First-principles data

When Li8Se3O (Pm-3m) is calculated with PBEsol, the ρ_calc is 2.866 g/cm³, the average nearest-neighbor distance ⟨d_NN⟩ is 2.302 Å, the length of lattice vector a is 5.633 Å, the average distance from O to its 8 nearest neighbors is 2.231 Å and the average distance from Se to its 8 nearest neighbors is 2.516 Å.

We ran PBEsol on ZrTiSi₄ (zirconium titanium silicide) (F222) and found that its ρ_calc is 4.616 g/cm³, its average nearest-neighbor distance ⟨d_NN⟩ is 2.587 Å, its length of lattice vector a is 4.923 Å, its lattice parameter b is 8.420 Å, its lattice parameter c is 8.727 Å and its Zr-site bond length averaged over the 10 nearest neighbours is 2.744 Å.

Experiment gives Cu3NbTe4 (P-43m) a = 5.923 Å (powder). We ran PBEsol on sulvanite Cu₃NbTe₄ (P4̄3m) and found that its ρ_calc is 6.546 g/cm³, its average nearest-neighbor distance ⟨d_NN⟩ is 2.586 Å, its length of lattice vector a is 5.862 Å and its Te-site bond length averaged over the 4 nearest neighbours is 2.595 Å.

When unstrained CdS (cubic, F-43m) is measured, the density is 4.82 g/cm³. When zinc blende CdS (biaxially strained by +2.25% in the (110) plane) is calculated with PBEsol, the ρ_calc is 4.752 g/cm³, the average nearest-neighbor distance ⟨d_NN⟩ is 2.537 Å, the minimum first-shell coordination distance d_min of S is 2.537 Å, the distance from S to its farthest first-shell neighbor is 2.547 Å and the perpendicular strain ε_⊥ along the (110) normal is -2.191 %.

We ran PBEsol on CsRb₃H₄ (cesium rubidium hydride) (Pm3̄m) and found that its ρ_calc is 2.976 g/cm³, its average nearest-neighbor distance ⟨d_NN⟩ is 3.016 Å, its length of lattice vector a is 6.032 Å, its average distance from Cs to its 6 nearest neighbors is 3.016 Å and its average distance from Rb to its 6 nearest neighbors is 3.016 Å.

In experiments on CaRu2P2 (I4/mmm), a = 4.046, c = 9.771 Å (ThCr2Si2 type). When CaRu₂P₂ (calcium ruthenium phosphide) (I4/mmm) is calculated with PBEsol, the ρ_calc is 6.456 g/cm³, the average nearest-neighbor distance ⟨d_NN⟩ is 2.478 Å, the length of lattice vector a is 4.030 Å, the lattice parameter c is 9.635 Å and the Ru-site bond length averaged over the 4 nearest neighbours is 2.319 Å.

When unstrained AlAs (zincblende, F-43m) is measured, the density is 3.7 g/cm³ (298 K). When AlAs (aluminum arsenide) (uniaxial [001] strain of +1.6%) is calculated with PBEsol, the ρ_calc is 3.672 g/cm³, the average nearest-neighbor distance ⟨d_NN⟩ is 2.465 Å, the minimum first-shell coordination distance d_min of As is 2.465 Å, the distance from As to its farthest first-shell neighbor is 2.465 Å and the average lateral strain is -0.525 %.

When NbSe (niobium selenide) (Pm3̄m) is calculated with r2SCAN, the ρ_calc is 6.702 g/cm³, the average nearest-neighbor distance ⟨d_NN⟩ is 2.518 Å, the length of lattice vector a is 5.036 Å and the Se-site bond length averaged over the 4 nearest neighbours is 2.518 Å.

Experimentally, MgRh (Pm-3m) has a = 3.099 Å (X-ray powder diffraction). We ran PBEsol on CsCl-type MgRh (Pm3̄m) and found that its ρ_calc is 7.213 g/cm³, its average nearest-neighbor distance ⟨d_NN⟩ is 2.669 Å, its length of lattice vector a is 3.082 Å and its Mg-site bond length averaged over the 8 nearest neighbours is 2.669 Å.

When unstrained CdF2 (Fm-3m) is measured, the density is 6.33 g/cm³ (298 K). When fluorite CdF₂ (biaxially strained by +1.5% in the (001) plane) is calculated with PBEsol, the ρ_calc is 6.311 g/cm³, the average nearest-neighbor distance ⟨d_NN⟩ is 2.343 Å, the minimum first-shell coordination distance d_min of Cd is 2.343 Å, the distance from Cd to its farthest first-shell neighbor is 2.343 Å and the perpendicular strain ε_⊥ along the (001) normal is -1.129 %.

In the lab, unstrained ZnO (phase not stated) shows a density of 5.68 g/cm³ (single crystal, hexagonal, class 6mm). When ZnO (zinc oxide) (F4̄3m) (uniaxial [110] strain of +2.4%) is calculated with PBEsol, the ρ_calc is 5.708 g/cm³, the average nearest-neighbor distance ⟨d_NN⟩ is 1.974 Å, the minimum first-shell coordination distance d_min of Zn is 1.974 Å, the distance from Zn to its farthest first-shell neighbor is 1.975 Å and the average lateral strain is -0.932 %.

We ran PBEsol on Mg4TeSe3 (Cm) and found that its ρ_calc is 3.445 g/cm³, its average nearest-neighbor distance ⟨d_NN⟩ is 2.597 Å, its length of lattice vector a is 15.73 Å, its lattice parameter b is 4.312 Å, its lattice parameter c is 7.439 Å and its interaxial angle β in the conventional cell is 118.1 degrees.